the rubidium bismuth oxide RbBiO3 (Pm-3m) (-0.8% uniaxial strain along [110]) was studied in PBEsol, where its near-Fermi-level density of states (DOS, window half-width ≈ 0.2 eV) equals 0.422 states/eV per atom, its total energy per atom referenced to zero strain equals 0.504 meV/atom and its σ_uniaxial (tensile > 0) equals -1.259 GPa.
intermetallic MoAl12 (Im-3) was studied in PET-OMat-S (machine-learned potential), where its volume equals 16.8 Å³ per atom.
Within TPSS, Br3Cs2HfI3 (R3m) is found to have a ΔEf of -1.59 eV/atom.
ordered V3Sn0.5Ge0.5 (Pm-3) was studied in SevenNet-0 (machine-learned potential) (remark: without LO-TO splitting), where its maximum zone-center phonon frequency (no LO-TO splitting) equals 224 cm^-1.
Al5GaN6 (P4/mmm) was studied in LDA (remark: doubtful), where its harmonic mean of the directional hole effective masses equals 0.605 m_e.
Within PBEsol, ordered Mo0.5W0.5O3 (P4/mmm) (+1% biaxial strain in the (001) plane) (remark: without LO-TO splitting) is found to have a maximum zone-center phonon frequency (no LO-TO splitting) of 942 cm^-1.
ordered In0.4Ga0.6N (R3m) was studied in LDA, where its calculated E_gap equals 0.27 eV. As measured, In0.4Ga0.6N (alloy, P63mc) has a band gap of 2.05 eV (film, optical transmission).
gamma titanium monoaluminide was studied in SevenNet-l3i5 (machine-learned potential) (remark: without LO-TO splitting), where its maximum zone-center phonon frequency (no LO-TO splitting) equals 315 cm^-1.